First-principles data

orthorhombic perovskite neodymium scandate / PBE0 / high-frequency dielectric constant: 4.22 / minimum optical phonon frequency at q = 0: 91 cm-1 / ω$_{max}$(Γ) with LO–TO splitting: 675 cm-1
scheelite-type barium molybdate, (112) slab / r2SCAN+U / surface energy per unit area: 0.51 J/m2
yttrium molybdenum nitride (YMoN$_{2}$) in Pnma, (101) slab / r2SCAN meta-GGA / surface energy per unit area: 2.02 J/m2
intermetallic Fe$_{7}$Co in R$\bar{3}$m, (11$\bar{2}$6) slab / r2SCAN meta-GGA / surface energy per unit area: 2.70 J/m2
Li$_{2}$SiSe$_{3}$ in Cc / Boltzmann equation in r2SCAN+rVV10 / off-diagonal fraction κ$_{OD}$/κ$_{L}$ at 300 K (BTE, r2SCAN): 2.85 % / κ$_{L}$ anisotropy (max/min) at 300 K from the r²SCAN phonon BTE: 1.35 / κ$_{lat}$ along the lowest-conductivity axis (T = 300 K, BTE, r²SCAN): 3.32 W/mK / r2SCAN BTE mode-averaged phonon linewidth normalized by frequency at 300 K: 1.71 % / direction-averaged lattice contribution to the thermal conductivity at 300 K from Boltzmann transport theory at the r2SCAN level: 3.78 W/mK
Mg$_{3}$FeGe$_{2}$O$_{8}$ in Pmc2$_{1}$ / r2SCAN+U / calculated electronic band gap: 1.99 eV
BaVTeO$_{6}$ in P$\bar{3}$1c / r2SCAN meta-GGA / calculated electronic band gap: 1.00 eV
AgCuCdSiTe$_{4}$ in I$\bar{4}$ / r2SCAN meta-GGA / volume per atom: 29.6 Å^3/atom
BaZnSbF in P4/nmm / r2SCAN+rVV10 / volume per atom: 23.7 Å^3/atom; vs measured: volume = 24.08 Å³/atom (293 K, diffraction)
Al$_{5}$As$_{3}$Se$_{3}$ in Pmm2 / HSE06 hybrid DFT / calculated electronic band gap: 2.08 eV
zirconium molybdenum carbide (Zr$_{4}$MoC$_{4}$) in I4/m / isotropic Eliashberg theory in r2SCAN / superconducting transition temperature from isotropic Eliashberg theory: 1.7 K
MgCd7O8 in P3m1, temperature: 300, mass of: Mg, mass: 112.4 / Boltzmann equation in r2SCAN, with Mg's mass set to 112.4 / κ$_{l}$,avg (300 K, BTE, r2SCAN, mass of one element modified): 7.88 W/mK / largest eigenvalue of κ$_{lat}$ (r2SCAN, phonon BTE, T = 300 K, one element's mass altered): 9.59 W/mK / smallest principal component of the lattice thermal conductivity tensor at 300 K from the Boltzmann transport equation with r²SCAN and a modified mass for one element: 7.03 W/mK / κ$_{L}$,max/κ$_{L}$,min at 300 K (r²SCAN, BTE, mass of one element modified): 1.36 / isotopically pure average lattice thermal conductivity at 300 K (r2SCAN, BTE, one element's mass changed): 8.17 W/mK / mean fractional linewidth ⟨Γ/ω⟩ at T = 300 K from the phonon BTE (r2SCAN, one element assigned a different mass): 1.36 %
MgZnSi$_{2}$P$_{4}$ in I$\bar{4}$ / strained cells' levels (r2SCAN, without spin-orbit coupling) / DP constant for holes: 1.8 eV
niobium ruthenium boride (Nb$_{2}$Ru$_{6}$B) in Fm$\bar{3}$m / isotropic Eliashberg theory in r2SCAN / superconducting critical temperature T$_{c}$ (isotropic Migdal–Eliashberg, r2SCAN, with any spin–orbit coupling correction): 0.7 K
intermetallic TcCo$_{2}$Ga$_{4}$ in P4/mmm / r2SCAN meta-GGA (remark: the magnetic order is undecided) / largest local moment: 0.77 μ_B / magnetization: 0.00 T / absolute value of the spin polarization at E$_{F}$: 0.00 % / energetic preference for ferromagnetism over the lowest-lying alternative ordering: -2 meV per magnetic atom
orthorhombic Bi2Se3 in Pnma / r2SCAN+rVV10 / calculated electronic band gap: 1.27 eV; vs measured: Bi2Se3 (phase not stated): band gap = 0.3 eV (direct)